Calculated properties

At the r2SCAN+D3(BJ) level, monoclinic C2H6Zn in P21/c (at 2 GPa) (remark: doubtful) shows a direction-averaged hole mass mh (harmonic mean) of 1.816 m_e.

According to WC, orthorhombic Cu2GeS2Te in Imm2 (remark: without LO-TO splitting) has a highest-frequency Γ mode without LO–TO splitting of 363 cm⁻¹.

At the MS-B86bl level, trigonal Te in P3121 (shear strain of +5.4% between the [11-20] and [1-100] directions) shows an E_strain of 3.785 meV/atom and a tangential stress of 0.661 GPa.

According to DFT (PBEsol), trigonal Au3Cu2 in P-3m1 (+3.6% strain along [11-20], no Poisson relaxation) has a DOS within ~0.2 eV of EF of 0.335 states/eV per atom and a σ_uniaxial (tensile > 0) of 6.037 GPa.

At the DFT (PBEsol) level, hexagonal SrAg4Zn in P-6m2 (under biaxial strain of +3% in the (0001) plane) shows a DOS within ~0.2 eV of EF of 0.428 states/eV per atom, an E_strain of 11.53 meV/atom and an average in-plane normal stress (+ tensile, − compressive) of 2.692 GPa.

At the SCAN+rVV10 level, orthorhombic NbTe2 in Fmm2 shows an atomic volume of 27.0 Å³ per atom. Experiment gives NbTe2 (C2/m) a volume of 26.20 Å³/atom (diffraction).

According to DFT (LDA), monoclinic CrInTe4 in P2/m ([010] axis strained uniaxially by -4.5%) has a DOS within ~0.4 eV of EF of 0.541 states/eV per atom and a largest local spin magnetic moment μ_spin of 2.402 Bohr magnetons.

According to DFT (PBEsol), Nb3Ru4In in R-3m (-0.75% biaxial strain in the (0001) plane) has an atomic volume of 15.5 Å³ per atom.

At the PBEsol+DMFT level, monoclinic PtV2S6 in C2/m ([010] axis strained uniaxially by -2%) shows a calculated E_gap of 0.00 eV.

At the TM level, tetragonal CaLa5S8 in I-4 shows a formation enthalpy of -2.34 eV/atom.

According to DFT (PBEsol), a 2D slab of InSiTe3 (biaxial in-plane strain ε = +1.5%) has a conduction band minimum below the vacuum level of 4.47 eV.

According to DFT (r2SCAN), delta-WN in P-6m2 (+2.25% shear strain between [0001] and [1-100]) has a DOS within ~0.2 eV of EF of 0.499 states/eV per atom, a mean Fermi velocity ⟨vF⟩ of 7.184 10⁵ m/s, an E_strain of 1.787 meV/atom and a tangential stress of 2.645 GPa.